DFT results

Crystal	Symmetry	Case	Functional	Remark	Result	experiment
Ca2MgH4Sb2O10	P-1	-	MACE-MPA-0 (machine-learned potential)	without LO-TO splitting	highest Γ-point phonon frequency 3313 cm⁻¹	-
ordered Sc0.875In0.125N	P2/m	-	PET-OMat-S+D3(BJ) (machine-learned potential)	-	lowest q = 0 optical phonon frequency ν_opt (minus sign if imaginary) 117.3 cm⁻¹	-
ordered Hf0.5Ti0.5Se2	I4_1/amd	-	GGA-PBEsol	without LO-TO splitting	highest Γ-point phonon frequency 366 cm⁻¹	-
rutile titanium dioxide	P4_2/mnm	(001) plane strained biaxially by +1.5%, remaining dimensions unchanged	GGA-PBE	-	lowest q = 0 optical phonon frequency ν_opt (minus sign if imaginary) -148.8 cm⁻¹; ⟨ε_∞⟩ 7.889; n_∞ (orientational average) 2.809	unstrained TiO2 (P42/mnm): electronic permittivity 6.34 (average over crystal directions); unstrained TiO2 (rutile, P42/mnm): refractive index 2.76 (powder, pigment)
orthorhombic silicon disulfide	-	(001) plane strained biaxially by +0.8%	HSE06@PBE	-	calculated E_g (direct) 4.137 eV	-
ScNbO4	Cmmm	+6.75% shear strain between [001] and [100]	CHGNet 0.3.0+D3(BJ) (machine-learned potential)	-	energy relative to the unstrained structure 15.11 meV/atom; shear component of the stress tensor 5.967 GPa	-
AgCsH4O5S	Cm	-	MACE-MPA-0 (machine-learned potential)	without LO-TO splitting	highest Γ-point phonon frequency 3241 cm⁻¹	-
Mg2PdZn	P4/mmm	-3% axial strain along [110] at fixed cross-section	PET-OMat-S (machine-learned potential)	-	energy relative to the unstrained structure 6.398 meV/atom; uniaxial stress σ (positive in tension) -4.152 GPa	-
BaNb3O6	R3m	+1% axial strain along [0001] at fixed cross-section	PET-OMat-S (machine-learned potential)	-	energy relative to the unstrained structure 1.090 meV/atom; uniaxial stress σ (positive in tension) 2.628 GPa	-
YTaReZn	F-43m	on the lattice of ScTaReZn	GGA-PBE	-	electronic DOS in a window of about ±0.2 eV centered on the Fermi energy 0.706 states/eV per atom; average Fermi velocity 3.485 10⁵ m/s	-
GeMn3	Pm-3n	[001] axis strained uniaxially by -1%	GGA-PBEsol	-	electronic DOS in a window of about ±0.2 eV centered on the Fermi energy 1.414 states/eV per atom; spin polarization around the Fermi energy 40.05 %; largest local magnetic moment (spin contribution) 0.764 μ_B; energy relative to the unstrained structure 1.104 meV/atom; uniaxial stress σ (positive in tension) -2.813 GPa	unstrained GeMn3 (D0_19, P63/mmc): ordered moment 2.4 μB (for Mn, 77 K, composition Mn3.4Ge)
marcasite-type iron diselenide	-	[010] axis strained uniaxially by +1.2%	GGA-PBEsol	doubtful	energy relative to the unstrained structure 2.120 meV/atom; uniaxial stress σ (positive in tension) 3.638 GPa	-
CuGaS2	P4/mmm	+2% uniaxial strain along [001]	GGA-PBEsol	-	calculated VBM–CBM gap 0.00 eV	unstrained CuGaS2 (chalcopyrite, I-42d): band gap 2.5 eV
CoPd3	P-6m2	at 2 GPa	GGA-PBE	-	density of states at the Fermi level 1.271 states/eV per atom; spin polarization around the Fermi energy -34.24 %; largest local magnetic moment (spin contribution) 2.031 μ_B	CoPd3 (alloy, Fm-3m) at ambient pressure: ordered moment 2 μB (for Co, neutron diffuse scattering)
PbSnAs2	I-42d	-	GGA-PBE	doubtful: it includes the strain energy of another functional's geometry	heat of formation 0.10 eV/atom	-
WSeTe	-	sheet, +2.25% uniaxial strain along a shortest lattice vector	Stillinger-Weber (force field)	-	lowest q = 0 optical phonon frequency ν_opt (minus sign if imaginary) 130.3 cm⁻¹	-
C2N2Nb3Ta	C2/m	-	GGA-PBE	-	distance from niobium to the closest atom in its first coordination shell 2.189 Å; first-shell Nb bond distance (max.) 2.280 Å	-
monoclinic ZrO2	P21/c	-	GGA-PBE	-	calculated VBM–CBM gap 3.63 eV	band gap 5.5 eV
MnTe2	Pa-3	-	GGA-PBEsol	-	magnetization M 0.36 μB/atom	-
CoNi2PtSi4	Pm	[010] axis strained uniaxially by -1.6%	GGA-PBEsol	-	electronic DOS in a window of about ±0.2 eV centered on the Fermi energy 0.268 states/eV per atom; energy relative to the unstrained structure 1.009 meV/atom; uniaxial stress σ (positive in tension) -1.213 GPa	-
Ba5Cr5O14	C2/m	-	r²SCAN	-	largest local magnetic moment (spin contribution) 2.760 μ_B	Ba5Cr5O14 (5-layer polytype, P-3m1): ordered moment 2.1 μB (for Cr, 5 K, neutron powder diffraction)
CdNi2Si	P6_3/mmc	-	revTPSS	-	electronic DOS in a window of about ±0.2 eV centered on the Fermi energy 0.481 states/eV per atom	-
CoRu3	Pmm2	-	r²SCAN	-	density ρ 11.67 g/cm3; ⟨d_NN⟩ 2.586 Å; a-axis length 2.682 Å; cell length b 4.184 Å; unit-cell edge length c 4.591 Å; average of the 12 shortest interatomic distances from the Co site 2.625 Å	-
Cu2GaInO4	P-3m1	same cell size and shape as Cu2InAlO4	GW (G₀W₀@PBEsol)	-	calculated VBM–CBM gap 1.77 eV	-